rock-salt SrTe (space group Fm-3m), at 1 GPa by LDA → atomic volume 34 A^3/atom
K<sub>2</sub>NiF<sub>6</sub> (potassium hexafluoronickelate(IV)) (space group Fm-3m, No. 225) by PET-OMat-S (machine-learned potential) → atomic volume 16 A^3/atom
ordered Zn<sub>0.5</sub>Hg<sub>0.5</sub>S (space group P-4m2, No. 115) by PET-OMAD-S (machine-learned potential) → atomic volume 22 A^3/atom
Ca<sub>2</sub>Pb (dicalcium plumbide) (space group Fm-3m, No. 225) by WC → atomic volume 36 A^3/atom
InPd (space group Pm-3m) by r2SCAN → atomic volume 17 A^3/atom
beta-Li3N (space group P63/mmc), +3% uniaxial strain along [1-100] by PBEsol → atomic volume 9 A^3/atom [experiment: unstrained Li3N (P6/mmm): volume = 11.36 Å³/atom (diffraction)]
LaRh<sub>2</sub>Si<sub>2</sub> (space group I4/mmm, No. 139) by PBEsol → atomic volume 17 A^3/atom
periclase (magnesium oxide) by PW91 → atomic volume 10 A^3/atom [experiment: volume = 9.31 Å³/atom (296 K, diffraction)]
zinc-blende boron phosphide (space group F-43m, No. 216), uniaxially strained by -1.5% along [110] by GFN1-xTB (tight binding) → atomic volume 12 A^3/atom [experiment: unstrained BP (F-43m): volume = 11.77 Å³/atom (diffraction)]
Hf<sub>2</sub>ZrC<sub>3</sub> (space group P-3m1, No. 164) by PBEsol → atomic volume 12 A^3/atom
sphalerite-type cadmium telluride, uniaxially strained by -3% along [001] by r2SCAN → atomic volume 35 A^3/atom [experiment: unstrained CdTe (F-43m): volume = 34.01 Å³/atom (diffraction)]
CuZn<sub>2</sub>O<sub>3</sub> (space group I4/mmm, No. 139) by PBEsol → atomic volume 10 A^3/atom
YGa2 (space group P6/mmm) by PBE+rVV10L → atomic volume 21 A^3/atom [experiment: volume = 21.05 Å³/atom (diffraction)]
PbSnSe<sub>2</sub> (space group R-3m, No. 166) by PET-OMAD-S (machine-learned potential) → atomic volume 27 A^3/atom
In<sub>2</sub>AlN<sub>3</sub> (space group P-3m1, No. 164), uniaxially strained by +1.2% along [0001] by PBEsol → atomic volume 11 A^3/atom
CaF<sub>2</sub> (calcium fluoride) (space group Fm-3m, No. 225) by PBE+D3 → atomic volume 14 A^3/atom [experiment: volume = 13.59 Å³/atom (diffraction)]
B2 ZrRu (space group Pm-3m), +1.5% biaxial strain in the (001) plane by PET-MAD-S 1.6 (machine-learned potential) → atomic volume 18 A^3/atom [experiment: unstrained ZrRu (Pm-3m): volume = 17.21 Å³/atom (diffraction)]
zinc-blende gallium phosphide (space group F-43m, No. 216) by PBEsol → atomic volume 20 A^3/atom [experiment: volume = 20.24 Å³/atom (diffraction)]
ZnTe (space group F-43m) by SevenNet-l3i5+D3(BJ) (machine-learned potential) → atomic volume 28 A^3/atom [experiment: volume = 28.22 Å³/atom (diffraction)]
Sr<sub>4</sub>H<sub>4</sub>Br<sub>3</sub>Cl (space group I4mm, No. 107) by PET-OMAD-S (machine-learned potential) → atomic volume 20 A^3/atom
GaAl<sub>2</sub>P<sub>3</sub> (space group I-4m2, No. 119), uniaxially strained by -0.8% along [001] by GFN1-xTB (tight binding) → atomic volume 22 A^3/atom
NaNCO (space group R3m, No. 160) by SevenNet-0 (machine-learned potential) → atomic volume 15 A^3/atom [experiment: volume = 13.93 Å³/atom (diffraction)]
ordered Mg<sub>3</sub>Sb<sub>1.5</sub>As<sub>0.5</sub> (space group Cm, No. 8) by PET-OMAD-S (machine-learned potential) → atomic volume 25 A^3/atom
α-GeTe (space group R3m), at 4 GPa by SCAN → atomic volume 24 A^3/atom [experiment: GeTe (Fm-3m) at ambient pressure: volume = 27.16 Å³/atom (diffraction)]